DFT results

Calculations on thorium oxyselenide (space group P4/nmm, tetragonal) (on the r2SCAN structure) with DD-RSH-CAM with spin-orbit coupling yield a calculated Eg (direct) of 1.53 eV. When ThOSe (P4/nmm) is measured, the band gap is 1.65 eV (single crystal, single-crystal optical absorption). With r²SCANh, we obtain for chalcopyrite CdSiAs2 (space group I-42d) a calculated Eg (direct) of 1.61 eV. Experimentally, CdSiAs2 (I-42d) has a band gap of 1.55 eV (chalcopyrite, 298 K, direct). Calculations on trigonal selenium (space group P3_221, trigonal) with r²SCAN0 yield a calculated Eg (direct) of 3.36 eV. Experiment gives it a smallest direct gap of 1.95 eV (at an unstated temperature). With rev-vdW-DF2, we obtain for CsCl-type cesium iodide a calculated Eg (direct) of 3.91 eV. When CsI (Pm-3m) is measured, the band gap is 6.2 eV. Calculations on BiTeCl (space group P63mc) (on the r2SCAN+rVV10 structure) with G0W0 from r²SCAN, plus r²SCAN's shift by spin-orbit coupling yield a calculated Eg (direct) of 1.22 eV. As measured, it has a band gap of 0.7 eV (polar hexagonal layered, optical spectroscopy). Calculations on calcium iodide (space group P-3m1, trigonal) (on the r2SCAN+rVV10 structure) with QSGW with the vertex yield a calculated Eg (direct) of 6.41 eV. Calculations on BiCdO2Cl (space group P2_1/m, monoclinic) with r²SCAN+rVV10 yield a calculated Eg (direct) of 3.57 eV. Calculations on lead sesquioxide (space group P2_1/c, monoclinic) (on the r2SCAN structure) with mBJ yield a calculated Eg (direct) of 1.85 eV. With G0W0 from r²SCAN, we obtain for CdIn2S4 (space group Fd-3m) (on the r2SCAN structure) a calculated Eg (direct) of 2.56 eV. In experiments on it, the smallest direct gap is 2.62 eV (spinel, 300 K, allowed transition, optical). With HSE06, corrected for spin-orbit coupling, we obtain for PbVO3Cl (space group Pnma, orthorhombic) a calculated Eg (direct) of 3.51 eV. Measurements on it find a band gap of 2.25 eV (powder, diffuse reflectance). Calculations on tetragonal CsPb2Br5 (space group I4/mcm, tetragonal) (on the r2SCAN+rVV10 structure) with r²SCAN0 yield a calculated Eg (direct) of 5.08 eV. Calculations on barium zinc oxysulfide (space group Cmcm, orthorhombic) (on the r2SCAN structure) with HSE06 with spin-orbit coupling yield a calculated Eg (direct) of 3.69 eV. With LC-ωPBE, we obtain for P2Se5 (space group P21/c) (on the r2SCAN+rVV10 structure) a calculated Eg (direct) of 6.86 eV. Calculations on lanthanum oxysulfate (space group C2/c, monoclinic) with B3LYP yield a calculated Eg (direct) of 7.17 eV. As measured, La2O2(SO4) (C2/c) has a band gap of 5.3 eV (monoclinic). With r2SCAN meta-GGA, we obtain for bismuth thiophosphate (space group Ibca, orthorhombic) a calculated Eg (direct) of 1.86 eV. Calculations on monoclinic gallium(II) telluride (on the r2SCAN+rVV10 structure) with QSGW yield a calculated Eg (direct) of 2.23 eV. In experiments on it, the band gap is 1.7 eV (monoclinic). With B3LYP, we obtain for BaCuSeF (space group P4/nmm, tetragonal) (on the r2SCAN structure) a calculated Eg (direct) of 2.96 eV. Measurements on it find a band gap of 3.0 eV (P4/nmm, 298 K, bulk, undoped). Calculations on zinc-blende CdS (space group F-43m) with vdW-DF-cx yield a calculated Eg (direct) of 1.03 eV. Measurements on it find a band gap of 2.42 eV (sphalerite, 298 K). With r2SCAN meta-GGA, we obtain for Ba2ZnV2O8 (space group P2_1/c, monoclinic) a calculated Eg (direct) of 3.84 eV. With r²SCANh, we obtain for KI (space group Fm-3m) a calculated Eg (direct) of 5.13 eV. In the lab, KI (Fm-3m) shows a band gap of 6.3 eV (direct). Calculations on cotunnite-type lead(II) bromide (space group Pnma, orthorhombic) (on the r2SCAN+rVV10 structure) with r²SCAN0 yield a calculated Eg (direct) of 5.15 eV. As measured, it has an optical gap of 3.97 eV (8 K, polarized reflectance). With HISS, we obtain for tetragonal PTO (space group P4mm, tetragonal) (on the r2SCAN structure) a calculated Eg (direct) of 4.51 eV. Calculations on palladium(II) selenide (space group P4_2/mbc, tetragonal) with BEEF-vdW yield a calculated Eg (direct) of 0.32 eV. With DFT (PBEsol), we obtain for filled skutterudite CeRu4P12 a calculated Eg (direct) of 0.17 eV. Experimentally, CeRu4P12 (Im-3) has a band gap of 0.08 eV (filled skutterudite, NMR). With rev-vdW-DF2, we obtain for Ba4B11O20F (space group Cmc2_1, orthorhombic) a calculated Eg (direct) of 4.91 eV. With evGW0, we obtain for Pb7Bi4Se13 (space group C2/m, monoclinic) (on the r2SCAN+rVV10 structure) a calculated Eg (direct) of 1.02 eV. Experimentally, Pb7Bi4Se13 (C2/m) has a band gap of 0.29 eV (monoclinic). Calculations on c-boron nitride with r²SCAN+D4 yield a calculated Eg (direct) of 9.62 eV. Experiment gives BN (hexagonal (layered), P63/mmc) a smallest direct gap of 6.42 eV (film, 300 K, photocurrent excitation spectroscopy). With AM05, we obtain for BiTaO4 (space group Pnna) a calculated Eg (direct) of 3.12 eV. In experiments on BiTaO4 (P-1), the band gap is 3.06 eV (powder, UV-vis diffuse reflectance). With mTASK, we obtain for tetragonal lanthanum oxychloride (on the r2SCAN structure) a calculated Eg (direct) of 5.87 eV. With HSE06+D3, we obtain for rocksalt potassium chloride a calculated Eg (direct) of 6.68 eV. In the lab, KCl (Fm-3m) shows a band gap of 8.68 eV (from Wannier series limit, n=1 and 2 lines, optical exciton series). Calculations on zirconium triselenide (space group P2_1/m, monoclinic) with B3LYP (remark: it relaxed far from the starting structure) yield a calculated Eg (direct) of 1.92 eV. With PBE0, we obtain for Ba4Ga4SnSe12 (space group P-421c) a calculated Eg (direct) of 3.09 eV. When Ba4Ga4SnSe12 (P-421c) is measured, the band gap is 2.16 eV (tetragonal).